DFT results

compound & space group & case & observed & theory & remark & result \\
\hline
RbTl$_{4}$Cl$_{5}$ & Pmn2$_{1}$, #31 & - & - & r²SCAN+rVV10 & - & E$_{f}$ -1.39 eV/atom \\
Tl3SI & C2/m & - & - & rev-vdW-DF2 & - & crystal density 7.55 g/cm^3 \\
VRuPt & Imm2, #44 & - & - & DFT (r2SCAN) & - & crystal density 13.74 g/cm^3; E$_{coh}$ per atom 5.82 eV/atom; N(E$_{F}$) 1.12 per eV per atom \\
BiSbS$_{3}$ & Pnma, #62 & - & - & hybrid DFT (HSE06) & - & calculated bandgap 1.72 eV \\
Y$_{12}$Co$_{3}$Ni$_{4}$ & R3, #146 & - & - & DFT (r2SCAN) & - & net spin moment 0.00 μB per atom \\
Mn$_{2}$OF$_{5}$ & P1, #1 & - & - & r²SCAN+U & - & E$_{f}$ -2.47 eV/atom \\
SrFe(SO4)2 & C2/m & - & - & r²SCAN+U & - & net spin moment 0.00 μB per atom \\
CrThTe$_{3}$ & Pnma, #62 & - & - & DFT (r2SCAN) & - & E$_{f}$ -1.02 eV/atom \\
EuCu4P3 & P4/mmm & - & volume = 15.31 Å³/atom (293 K, diffraction) & DFT (r2SCAN) & - & cell volume per atom 14.9 Å³ per atom \\
La2MnGaO6 & I4/mmm & - & - & DFT (r2SCAN) & - & crystal density 7.00 g/cm^3; E$_{coh}$ per atom 6.01 eV/atom; N(E$_{F}$) 0.01 per eV per atom \\
Ba$_{2}$ZnP$_{2}$ & Ibam, #72 & - & - & DFT (r2SCAN) & - & E$_{f}$ -1.10 eV/atom \\
beta-NaFeO2-type LiInS$_{2}$ & - & - & - & r²SCAN+rVV10 & - & net spin moment 0.00 μB per atom \\
SrBiSe$_{2}$F & P4/nmm, #129 & - & - & HSE06+D3 & - & calculated smallest direct gap 0.91 eV; crystal density 6.55 g/cm^3; energy relative to competing phases 11 meV per atom \\
PdScO$_{2}$ & P6$_{3}$/mmc, #194 & - & - & DFT (r2SCAN) & - & bulk modulus B 156 GPa \\
ZrNiPb & F-43m, #216 & - & - & DFT (PBE) & - & cell volume per atom 20.3 Å³ per atom \\
Na$_{2}$FeTiO$_{4}$ & P2/m, #10 & - & - & hybrid DFT (HSE06) & - & calculated bandgap 0.88 eV \\
MgMn$_{3}$AsCl$_{5}$ & P2$_{1}$/m, #11 & - & - & r²SCAN+U+rVV10 & - & cell volume per atom 21.9 Å³ per atom \\
NaSeO$_{3}$ & P2$_{1}$/m, #11 & compare: mixture & - & BEEF-vdW against the same mixture & relaxed again to a volume 8% larger than its try's & formation energy from competing phases (BEEF-vdW) 37 meV per atom \\
CsBa3SiCl3 & Pm-3m & - & - & DFT (r2SCAN) & - & E$_{f}$ -1.82 eV/atom \\
Ac$_{2}$CoMnO$_{6}$ & C2/m, #12 & element: Mn & - & PBEsol+U+V & - & average U value from linear response theory 7.41 eV; average metal–ligand intersite Hubbard V from linear response 0.92 eV; d-state share of the valence band edge calculated with PBEsol+U+V 12 % \\
NaMgBi & P4/nmm, #129 & - & - & r²SCAN+rVV10 & - & cell volume per atom 28.3 Å³ per atom \\
Na$_{2}$Pb$_{2}$O$_{3}$ & I2$_{1}$3, #199 & - & - & hybrid DFT (HSE06) & - & E$_{f}$ -1.18 eV/atom \\
ThTeO$_{4}$ & P2/c, #13 & - & - & r²SCANh & - & calculated smallest direct gap 3.24 eV; crystal density 8.16 g/cm^3; energy relative to competing phases 225 meV per atom \\
Sr2Be(CN)2 & I4/mmm & - & - & DFT (r2SCAN) & - & crystal density 3.42 g/cm^3; E$_{coh}$ per atom 5.05 eV/atom; N(E$_{F}$) 0.279 per eV per atom \\